With DFT-PBEsol, we obtain for B2 La1 Mo2 (space group I4/mmm) a bulk modulus of 115 GPa.
With PET-OMAD-S (machine-learned potential), we obtain for Lu1 Rb1 S2 (space group R-3m) an energy of formation of -1.7 eV/atom.
Calculations on chalcopyrite NaPN2 (space group I-42d) with GW (G0W0@PBE) yield a calculated band gap of 6.5 eV.
Calculations on ordered Sn0.5Si0.5O2 (space group I-4) with PET-OMAD-S (machine-learned potential) yield a shear modulus (Hill average) of 15.96 GPa, a Young's modulus (Hill average) of 37.65 GPa, an elastic constant C11 of 45.45 GPa, an elastic constant C12 of -5.42 GPa, an elastic constant C13 of 15.79 GPa and an elastic constant C33 of 35.68 GPa.
With Stillinger-Weber (force field), we obtain for zinc-blende cadmium(II) selenide (under 4 GPa) a volume of 26 Å³/atom. Experimentally, CdSe (P63mc) at ambient pressure has a volume of 28.05 Å³/atom (diffraction).
Calculations on layered lithium niobite with LAK yield a calculated band gap of 2.0 eV.
With revPBE, we obtain for beta-cristobalite silicon dioxide (space group I-42d) a volume of 15 Å³/atom. Experiment gives SiO2 (P3221) a volume of 12.56 Å³/atom (diffraction).
With DFT-PBEsol, we obtain for rock-salt barium monoselenide (+0.75% (001) biaxial strain) a shear modulus (Hill average) of 22.62 GPa, a Young's modulus (Hill average) of 56.62 GPa, an energy relative to the unstrained cell of 1.013 meV/atom, a mean in-plane stress, positive in tension of 0.733 GPa and a Poisson's ratio (Hill average) of 0.252.
Calculations on hexagonal vanadium diboride (under 10 GPa) with DFT (LDA) yield a density of states within about 0.2 eV of the Fermi level of 0.367 states/eV per atom and a mean Fermi velocity of 5.355 10⁵ m/s.
Calculations on Cd3 Se4 Sn1 (space group P4/mmm) with DFT-PBEsol yield a volume of 23 Å³/atom.
Calculations on rock-salt scandium monoarsenide with DFT-r2SCAN yield a volume of 21 Å³/atom. When it is measured, the volume is 20.39 Å³/atom (diffraction).
With HSE06@PBE, we obtain for NaCl-type strontium sulphide a calculated band gap of 3.5 eV. Experiment gives SrS (Fm-3m) a band gap of 4.3 eV (rock salt, indirect).
With DFT-PBEsol, we obtain for Ag3 Cl4 K1 (space group Pm-3m) an energy of formation of -0.7 eV/atom.
Calculations on lanthanum nickel borocarbide (space group I4/mmm) with DFT-PBEsol yield a density of 7.050 g/cm³, a mean distance to the nearest neighbour of 1.886 Å, a lattice constant a of 3.746 Å, a lattice constant c of 9.732 Å and a mean distance from the La site to its 4 nearest neighbours of 2.649 Å. In the lab, it shows a = 3.793 Å (298 K).
Calculations on γ-TiAl (space group P4/mmm) (+1.5% biaxial strain in the (001) plane) with PET-MAD-S 1.6 (machine-learned potential) yield a volume of 16 Å³/atom.
Calculations on ordered Si0.5Ge0.5 (space group P-3m1) (uniaxial strain ε = +1.2% along [0001]) with DFT-PBEsol yield an elastic Debye temperature of 436.7 K.